{"compound": "wurtzite Si₀.₅Ge₀.₅", "space_group": "P6₃mc, no. 186", "method": "PBEsol", "ΔEf [eV atom⁻¹]": 0.0}
{"compound": "PtPd₃Ge₂Si₂", "space_group": "Pm, no. 6", "method": "PBEsol", "ΔEf [eV atom⁻¹]": -0.6}
{"compound": "Ca₉SnGe₂O₃", "space_group": "P3̄m1, no. 164", "method": "LDA", "remark": "doubtful: it includes the strain energy of another functional's geometry", "ΔEf [eV atom⁻¹]": -1.9}
{"compound": "strontium sulphite", "space_group": "P2₁/m, no. 11", "method": "LDA", "remark": "doubtful: it includes the strain energy of another functional's geometry", "ΔEf [eV atom⁻¹]": -2.5, "experiment": "SrSO3 (phase not stated): formation enthalpy = -1177 kJ/mol (298 K)"}
{"compound": "ordered In₀.₆Ga₀.₂Al₀.₂P", "space_group": "R3m, no. 160", "method": "r²SCAN", "remark": "doubtful: it includes the strain energy of another functional's geometry", "ΔEf [eV atom⁻¹]": -0.4}
{"compound": "ordered Cd₀.₅Hg₀.₅S₀.₅Se₀.₅", "space_group": "P3m1, no. 156", "method": "LDA", "remark": "doubtful: it includes the strain energy of another functional's geometry", "ΔEf [eV atom⁻¹]": -0.4}
{"compound": "ordered CdTe₀.₇₅Se₀.₂₅", "space_group": "P4̄3m, no. 215", "method": "PBE", "ΔEf [eV atom⁻¹]": -0.5}
{"compound": "Cs₂AgAuI₃Cl₃", "space_group": "Fmm2, no. 42", "method": "SCAN", "remark": "doubtful: it includes the strain energy of another functional's geometry", "ΔEf [eV atom⁻¹]": -1.1}
{"compound": "Sc3Al2N5", "space_group": "C2/m", "method": "PBEsol", "ΔEf [eV atom⁻¹]": -1.7}
{"compound": "AuCl", "space_group": "I41/amd", "method": "SevenNet-0 (machine-learned potential)", "ΔEf [eV atom⁻¹]": -0.3, "experiment": "formation enthalpy = -34.7 kJ/mol (298.15 K)"}
{"compound": "La₄Mn₇CoGe₄ (lanthanum manganese cobalt germanide)", "space_group": "R3m, no. 160", "method": "PET-OMat-S (machine-learned potential)", "ΔEf [eV atom⁻¹]": -0.2}
{"compound": "MnP-type platinum monosilicide", "method": "PBE", "ΔEf [eV atom⁻¹]": -0.6, "experiment": "formation enthalpy = -120 kJ/mol (298.15 K)"}
{"compound": "Ti-Mo compound Ti₂Mo₅", "space_group": "Fmmm, no. 69", "method": "MACE-MPA-0 (machine-learned potential)", "ΔEf [eV atom⁻¹]": -0.1}
{"compound": "TiMo₃N₄ (titanium molybdenum nitride)", "space_group": "P6̄m2, no. 187", "method": "PBEsol", "ΔEf [eV atom⁻¹]": -0.9}
{"compound": "LiBeAs", "space_group": "P4/nmm", "method": "PBE", "remark": "doubtful: it includes the strain energy of another functional's geometry", "ΔEf [eV atom⁻¹]": -0.5}
{"compound": "Cd2Zn3S3Te2", "space_group": "R3m", "method": "SevenNet-l3i5 (machine-learned potential)", "ΔEf [eV atom⁻¹]": -0.6}
{"compound": "InSbSeTe₂", "space_group": "R3m, no. 160", "method": "PET-OMAD-S (machine-learned potential)", "remark": "doubtful: it includes the strain energy of another functional's geometry", "ΔEf [eV atom⁻¹]": -0.2}
{"compound": "YPb₂VO₆ (yttrium lead vanadium oxide)", "space_group": "Amm2, no. 38", "method": "vdW-DF", "remark": "doubtful: it includes the strain energy of another functional's geometry", "ΔEf [eV atom⁻¹]": -2.4}
{"compound": "3R-MoSSe", "space_group": "R3m", "system": "sheet, 1 layer", "method": "r²SCAN+rVV10", "remark": "doubtful: it includes the strain energy of another functional's geometry", "ΔEf [eV atom⁻¹]": -0.8}
{"compound": "Ti₃Co₂NiSi₃ (titanium cobalt nickel silicide)", "space_group": "Amm2, no. 38", "method": "PBE", "ΔEf [eV atom⁻¹]": -0.8}
{"compound": "Au-In-Ga compound Au₂InGa₂", "space_group": "P6₃/mmc, no. 194", "method": "SevenNet-l3i5 (machine-learned potential)", "ΔEf [eV atom⁻¹]": -0.3}
{"compound": "GeSb₂Se₂Te₂", "space_group": "R3m, no. 160", "system": "freestanding sheet, 1-layer", "method": "PBE", "remark": "doubtful: it includes the strain energy of another functional's geometry", "ΔEf [eV atom⁻¹]": -0.2}
{"compound": "dipalladium silicide", "space_group": "P6̄2m, no. 189", "method": "LDA", "ΔEf [eV atom⁻¹]": -0.8, "experiment": "formation enthalpy = -240.2 kJ/mol"}
{"compound": "Co₂ZrSi₂ (cobalt zirconium silicide)", "space_group": "I4/mmm, no. 139", "method": "PET-OMat-S (machine-learned potential)", "ΔEf [eV atom⁻¹]": -0.8}
{"compound": "ordered MgSn₀.₇₅Si₀.₂₅N₂", "space_group": "P3m1, no. 156", "method": "MACE-MPA-0 (machine-learned potential)", "ΔEf [eV atom⁻¹]": -0.5}
{"compound": "Zn₄TeO₃", "space_group": "P4̄3m, no. 215", "method": "MACE-MPA-0 (machine-learned potential)", "ΔEf [eV atom⁻¹]": -1.1}
{"compound": "Ni-Cu-In-Au compound Ni₆CuIn₂Au₃", "space_group": "Pmm2, no. 25", "method": "PBEsol", "ΔEf [eV atom⁻¹]": 0.1}
{"compound": "ZnMn₂S₄ (zinc manganese sulfide)", "space_group": "Fd3̄m, no. 227", "method": "PW91", "remark": "doubtful: it includes the strain energy of another functional's geometry", "ΔEf [eV atom⁻¹]": -0.6}
{"compound": "Sb₃GaS₄Te₂", "space_group": "Cm, no. 8", "method": "rev-vdW-DF2", "ΔEf [eV atom⁻¹]": -0.3}
{"compound": "ordered In₀.₅Ga₀.₅AlO₃", "space_group": "Cm, no. 8", "method": "r²SCAN+D3(BJ)", "remark": "doubtful: it includes the strain energy of another functional's geometry", "ΔEf [eV atom⁻¹]": -2.6}
{"compound": "Ni-Au-In compound NiAuIn₂", "space_group": "C2/m, no. 12", "method": "PET-OMat-S (machine-learned potential)", "ΔEf [eV atom⁻¹]": -0.2}
{"compound": "In5GaAs3P3", "space_group": "Pm", "method": "PBEsol+D3(BJ)", "remark": "doubtful: it includes the strain energy of another functional's geometry", "ΔEf [eV atom⁻¹]": -0.2}